Calculations on RhCa$_{2}$N$_{2}$ [I4/mmm, #139] with PBEsol+DMFT yield a max. long-lived d moment (PM state) of 0.269 μ_B, a largest equal-time local magnetic moment of any d shell of 1.279 μ_B and a quasi-particle mass in units of the bare band mass of 1.201.

With DD-RSH-CAM, we obtain for substitutional S on the Te site (next to 2 Cd and 2 Mg) in ordered Mg$_{0.25}$Cd$_{0.75}$Te [Amm2, #38] (1 in 16) a calculated largest eigenvalue gap in the neighborhood of the Fermi level of 2.123 eV and a calculated ε(lowest unoccupied) − ε(highest occupied) of 2.123 eV.

Calculations on InMg$_{2}$Rh$_{3}$ [P4/mmm, #123] with r2SCAN yield a cell parameter a of 3.137 Å, a c lattice constant of 9.347 Å, a mass density of 8.525 g cm⁻³, a mean nearest-neighbour distance of 2.702 Å and a mean separation ⟨d⟩ between indium and its 8 closest neighbors of 2.736 Å.

With SG4, we obtain for WTa$_{2}$HfC$_{4}$ [R3m, #160] an electronic DOS in a window of about ±0.4 eV centered on the Fermi energy of 0.302 states/eV per atom.

Calculations on the ordered Ba$_{0.5}$Ca$_{0.5}$As (11$\bar{2}$0) surface [P$\bar{6}$m2, #187] (14.2 Å film) with r2SCAN+D4 (remark: doubtful) yield a workfunction of 2.70 eV.

With sX-LDA, we obtain for the PtSrBa (110) surface [F$\bar{4}$3m, #216] (21.0 Å film) (remark: doubtful: it includes the strain energy of another functional's geometry) a specific surface energy of 0.46 J/m2.

With vdW-DF-cx, we obtain for the (100) surface of NaAg4Cl5 [I4/mmm] (3.9 Å film) (remark: doubtful: it includes the strain energy of another functional's geometry) a specific surface energy of 0.48 J/m2.

With r2SCAN, we obtain for the (010) surface of MnOF2 [P21/c] (7.4 Å film) a maximum local spin moment of 4.042 μ_B.

Calculations on Zn$_{2}$Cd$_{3}$CaN$_{2}$As$_{2}$ [Pm, #6] with PBEsol yield an electronic DOS in a window of about ±0.4 eV centered on the Fermi energy of 0.145 states/eV per atom.

Calculations on the (100) surface of NbWMo3 [I4mm] (11.1 Å film) with PBEsol yield an electronic DOS in a window of about ±0.2 eV centered on the Fermi energy of 0.925 states/eV per atom.

Calculations on VK$_{2}$Br$_{6}$ [Fm$\bar{3}$m, #225] with r2SCAN+D3(BJ)-ATM (remark: doubtful: the run may have ended in a false, metastable or unconverged electronic or spin state) yield an electronic DOS in a window of about ±0.2 eV centered on the Fermi energy of 0.685 states/eV per atom and a spin polarization ratio near the Fermi energy of 99.98 %.

With HSE06, we obtain for substitutional Ag on the Ta site in ferroelectric TaLiO$_{3}$ (1 in 14) a calculated largest eigenvalue gap in the neighborhood of the Fermi level of 2.937 eV and a calculated ε(lowest unoccupied) − ε(highest occupied) of 2.479 eV. Experiment gives undoped TaLiO3 (R3c) a band gap of 4.71 eV (UV absorption edge).

With BEEF-vdW, we obtain for the RhAsTe (100) surface [Pca2$_{1}$, #29] (9.2 Å film) a workfunction of 5.01 eV.

Calculations on a neutral native Sc interstitial in Sn$_{2}$Sc$_{6}$N [Fm$\bar{3}$m, #225] (36-atom cell, from the pure elements) with PBEsol yield an E$_{f}$ of 4.18 eV.

Calculations on substitutional Ti on the Zr site (site 1 of 2) in ordered Hf$_{0.2}$Zr$_{0.8}$C [C2/m, #12] (1 in 12) with r2SCAN+SOC (remark: doubtful: it includes the strain energy of another functional's geometry) yield an energy of substitution of 0.56 eV.

With r2SCAN, we obtain for CuPt$_{3}$Mn [Cmcm, #63] (remark: not the ground state) a cell parameter a of 3.919 Å, a b lattice parameter of 18.75 Å, a c lattice constant of 3.903 Å, a mass density of 16.30 g cm⁻³, a mean nearest-neighbour distance of 2.664 Å and a closest atom–atom distance of 2.653 Å.

With LAK, we obtain for the ordered Si$_{0.5}$Ge$_{0.5}$ (010) surface [P2$_{1}$/m, #11] (5.9 Å film, hydrogen-capped) a VBM depth below vacuum of 4.93 eV.

Calculations on substitutional Hf on the Lu site in CuLuO$_{2}$ [R$\bar{3}$m, #166] (1 in 7) with HSE06 yield a calculated largest eigenvalue gap in the neighborhood of the Fermi level of 3.648 eV and a calculated ε(lowest unoccupied) − ε(highest occupied) of 0.000 eV.

Calculations on substitutional Te on the S site (next to 1 Ca and 3 Mo) in Mo$_{6}$CaS$_{8}$ [R$\bar{3}$, #148] (1 in 16) with HSE06 yield an energy of substitution of 1.07 eV.

Calculations on the Ti$_{3}$Ba$_{2}$Se$_{8}$ (110) surface [C2/m, #12] (6.6 Å film) with PBEsol yield a VBM depth below vacuum of 4.61 eV.

With rMS-RPBEl, we obtain for the (010) surface of RbGaP [C2/m] (7.9 Å film) (remark: doubtful: it includes the strain energy of another functional's geometry) a specific surface energy of 0.22 J/m2.

With r2SCAN-L, we obtain for Co$_{2}$CsS$_{2}$ [I4/mmm, #139] a net magnetic moment μ of 0.35 Bohr magnetons per atom.

With r2SCAN, we obtain for NpP [Pm-3m] a mean atomic volume of 20.8 Å³/atom.

With PBEsol, we obtain for the TaScN$_{2}$ (11$\bar{2}$0) surface [P6$_{3}$/mmc, #194] (7.6 Å film) a workfunction of 3.57 eV.

Calculations on a (10-10) film of Cu$_{2}$LaMg (about 8 Å thick, with Au for the outermost Cu) with r2SCAN yield an electronic DOS in a window of about ±0.2 eV centered on the Fermi energy of 0.633 states/eV per atom.

With SevenNet-0 (machine-learned potential), we obtain for the SnNi$_{3}$Pt$_{4}$ (100) surface [I4/mmm, #139] (7.8 Å film) a specific surface energy of 1.51 J/m2.

With r2SCAN+rVV10, we obtain for substitutional Pb on the Bi site in BiRh$_{2}$La$_{5}$ [Fmmm, #69] (1 in 4) an energy of substitution of 0.59 eV.

Calculations on substitutional S on the Br site in ThPo$_{2}$Br$_{2}$ [C2/m, #12] (1 in 12) with PBEsol yield an electronic DOS in a window of about ±0.4 eV centered on the Fermi energy of 0.195 states/eV per atom.

Calculations on the (110) surface of Ag8In2Sn [C2/m] (8.1 Å film) with r2SCAN yield a mean nearest-neighbour distance of 2.811 Å, a distance between the top and bottom atomic planes of the slab of 7.204 Å and a closest atom–atom distance of 2.760 Å.

With TM, we obtain for the cristobalite-type GeO$_{2}$ (100) surface [P4$_{1}$2$_{1}$2, #92] (12.5 Å film) a VBM depth below vacuum of 8.02 eV.

With HSE06, we obtain for the AlIn$_{2}$N$_{2}$As (100) surface [Imm2, #44] (3.7 Å film) a VBM depth below vacuum of 5.92 eV.

Calculations on the (11-20) surface of Ga5P2Sb3 [R3m] (6.2 Å film) with HSE06 yield a VBM depth below vacuum of 5.26 eV.